DFT results

Calculations on La2MnAlO6 (space group P4/mmm) with DFT-PBE yield a largest local spin magnetic moment μ_spin of 2.844 μ_B.
Calculations on SbInNi₂O₆ (space group R3, no. 146) (ε_biax = +1% in the (0001) plane) with DFT-PBE yield a largest local spin magnetic moment μ_spin of 1.447 μ_B. As measured, unstrained SbInNi2O6 (trigonal corundum-related Ni3TeO6 type, R3) has an ordered moment of 1.89 μB (for Ni, 1.7 K, neutron powder diffraction).
Calculations on cubic perovskite VRbF₃ with DFT-PBE yield a largest local spin magnetic moment μ_spin of 2.647 μ_B.
Calculations on HgMnSeTe (space group P3m1) with DFT-PBE yield a largest local spin magnetic moment μ_spin of 4.280 μ_B.
Calculations on cubic perovskite lanthanum orthoferrite (at 7.5 gigapascals) with PBEsol+U (remark: doubtful) yield a largest local spin magnetic moment μ_spin of 4.345 μ_B. When LaFeO3 (Pnma) at ambient pressure is measured, the ordered moment is 4.6 μB (for Fe).
Calculations on TiNiF₆ (space group Fm3̄m, no. 225) (keeping the NiZrF₆ lattice) with WC yield a largest local spin magnetic moment μ_spin of 1.749 μ_B.
With DFT-PBEsol, we obtain for barium nickel tetrafluoride (space group Cmc2₁, no. 36) (ε_[100] = -1.5%, uniaxial) a largest local spin magnetic moment μ_spin of 1.684 μ_B, an elastic strain energy of 1.071 meV atom⁻¹ and an applied uniaxial stress (σ > 0 for tension) of -1.533 GPa. Measurements on unstrained BaNiF4 (Cmc21) find an ordered moment of 1.96 μB (for Ni, 4.2 K, powder neutron diffraction).
With revPBE, we obtain for MnCd₂O₄ (space group Fmmm, no. 69) a largest local spin magnetic moment μ_spin of 2.236 μ_B.
Calculations on Pt5CoSi2Ge (space group Amm2) with revPBE (remark: doubtful) yield a largest local spin magnetic moment μ_spin of 0.346 μ_B.
Calculations on Li2NbOsO6 (space group R3) (-2.4% biaxial strain in the (0001) plane, other dimensions held) with DFT (r2SCAN) yield a largest local spin magnetic moment μ_spin of 2.074 μ_B.
Calculations on FeRh₃O₆ (space group Cmmm, no. 65) with PBE+U yield a largest local spin magnetic moment μ_spin of 3.710 μ_B.
Calculations on PbFCl-type PrOCl (space group P4/nmm) with DFT-PBE yield a largest local spin magnetic moment μ_spin of 1.909 μ_B.
With DFT (r2SCAN), we obtain for spinel zinc chromite (remark: not the ground state) a largest local spin magnetic moment μ_spin of 2.452 μ_B.
Calculations on Ag₂Pd₄Eu₃Sb₅ (space group Pmmn, no. 59) with PBE+U yield a largest local spin magnetic moment μ_spin of 6.740 μ_B.
Calculations on GeMnO₃ ilmenite with DFT (LDA) (remark: not the ground state) yield a largest local spin magnetic moment μ_spin of 4.474 μ_B. In experiments on it, the ordered moment is 4.6 μB (for Mn, 4.2 K, time-of-flight neutron powder diffraction).
With DFT (r2SCAN), we obtain for OsCr₂O₆ (space group P4₂/mnm, no. 136) a largest local spin magnetic moment μ_spin of 2.740 μ_B.